Computed values

Task: estimate the hybrid DFT (HSE06) result for chalcopyrite AgGaS2 (+0.75% uniaxial strain along [001]).
Answer: computed band gap 2.22 eV
When unstrained AgGaS2 (chalcopyrite, I-42d) is measured, the band gap is 2.63 eV (direct).

Q: What does hybrid DFT (HSE06) give for ScMoN3 [Cmcm, orthorhombic] (on the lattice of YMoN3)?
A: The computed smallest direct gap is 1.536 eV.

Q: What does r2SCAN+rVV10 give for MnO [Cmc2_1, orthorhombic] (-2% biaxial strain in the (001) plane)?
A: The net magnetic moment is 0.00 μB/atom.

Q: What does r2SCAN+SOC give for Ga2Al3P2Bi3 [R3m] (on the lattice of Ga2Al3P2Sb3) (remark: doubtful: the gap is so narrow that the bands may be crossed or inverted)?
A: The computed smallest direct gap is 0.032 eV.

Task: estimate the DFT (r2SCAN) result for GeSiC [Imm2, orthorhombic] (+3% uniaxial strain along [100]).
Answer: lattice constant a 3.494 Å, lattice constant b 3.424 Å, lattice constant c 14.54 Å, density 4.303 g/cm³, mean distance to the nearest neighbour 2.069 Å and shortest distance from C to its first shell of neighbours 2.013 Å

Task: estimate the hybrid DFT (HSE06) result for Ag2CdVTe4 [I-42m, tetragonal].
Answer: computed band gap 0.00 eV

Q: What does HSE06+BSE give for CaTlSbBr2F4 [C2]?
A: The binding energy of the lowest direct exciton is 0.979 eV, the energy of the lowest bright exciton is 2.989 eV and the refractive index at 589 nm with excitons is 2.275.

Task: estimate the DFT (r2SCAN) result for ferroelectric NaNO2.
Answer: density 2.238 g/cm³, mean distance to the nearest neighbour 1.556 Å, lattice constant a 3.464 Å, lattice constant b 5.381 Å, lattice constant c 5.493 Å and mean distance from the Na site to its 7 nearest neighbours 2.463 Å
Experimentally, it has a density of 2.168 g/cm³ (body-centered orthorhombic) and a = 3.665, b = 5.358, c = 5.67 Å (diffraction, on the paper's own axes).

Q: What does SevenNet-l3i5 (machine-learned potential) give for CaF2 [Fm-3m, cubic] (+2% uniaxial strain along [110])?
A: The volume is 14.1 Å³/atom.
When unstrained CaF2 (Fm-3m) is measured, the volume is 13.59 Å³/atom (diffraction).

Q: What does SCAN give for ordered Hf0.5Zr0.5O2 [Pc, monoclinic] (+0.5% biaxial strain in the (001) plane)?
A: The computed band gap is 4.39 eV.

Q: What does HISS give for Pt6MgAl [Fm-3m, cubic]?
A: The bulk modulus is 237 GPa.

Task: estimate the DFT (LDA) result for Mo2RuNi [I4/mmm].
Answer: density of states within about 0.2 eV of the Fermi level 0.548 states/eV per atom and mean Fermi velocity 6.172 10⁵ m/s

Task: estimate the DFT (PBEsol) result for alpha-AgGaO2 [R-3m, rhombohedral] (-3% uniaxial strain along [0001]).
Answer: energy relative to the unstrained cell 14.03 meV/atom and uniaxial stress, positive in tension -12.43 GPa

Task: estimate the DFT (PBEsol) result for HfNbBN [R3m, rhombohedral].
Answer: formation energy -1.08 eV/atom

Task: estimate the SCAN result for VPdPt2 [P4/mmm, tetragonal].
Answer: density of states within about 0.4 eV of the Fermi level 0.819 states/eV per atom, spin polarisation near the Fermi level 52.28 % and largest spin moment on one atom 1.524 μB

Task: estimate the DFT (PBEsol) result for NbVCu2Ge4 [P4mm, tetragonal].
Answer: lattice constant a 3.624 Å, lattice constant c 8.703 Å, density 8.158 g/cm³ and mean distance to the nearest neighbour 2.527 Å

Q: What does TASK give for BAs [R-3m, rhombohedral]?
A: The computed band gap is 0.59 eV.
In experiments on BAs (zincblende, F-43m), the band gap is 1.83 eV (single crystal, UV-Vis transmission).

Task: estimate the HLE17 result for Ti4GaGe [P-6m2] (on the lattice of Ti4GaSn).
Answer: density of states within about 0.2 eV of the Fermi level 1.070 states/eV per atom

Task: estimate the vdW-DF2 result for NiPtO3 [R-3, rhombohedral].
Answer: net magnetic moment 0.00 μB/atom

Q: What does optB88-vdW give for HfSn2S6 [R-3, rhombohedral] (at 1 GPa)?
A: The lowest optical phonon at the zone centre (negative if imaginary) is 13.39 cm⁻¹.

Q: What does HSE06+D3(BJ) give for NbWSSe3 [P3m1, trigonal]?
A: The elastic constant C33 is 93.30 GPa, the elastic constant C44 is 21.67 GPa and the Poisson's ratio (Hill average) is 0.226.

Task: estimate the r2SCAN+rVV10+SOC result for Nb2TaIr [P42/mmc].
Answer: density of states within about 0.2 eV of the Fermi level 0.530 states/eV per atom

Q: What does PET-MAD-S 1.6 (machine-learned potential) give for ordered K0.5Na0.5LiSe [P4mm, tetragonal] (remark: without LO-TO splitting)?
A: The highest zone-center phonon frequency is 376 cm-1.

Task: estimate the DFT (PBEsol) result for RhNi [P4/mmm].
Answer: density of states within about 0.2 eV of the Fermi level 1.649 states/eV per atom, mean Fermi velocity 3.115 10⁵ m/s, Drude plasma energy (mean over directions) 7.287 eV, Drude plasma energy (in the basal plane) 7.379 eV, Drude plasma energy (along c) 7.098 eV and resistivity times mean free path, ρλ (mean over directions) 4.138 10⁻¹⁶ Ω m²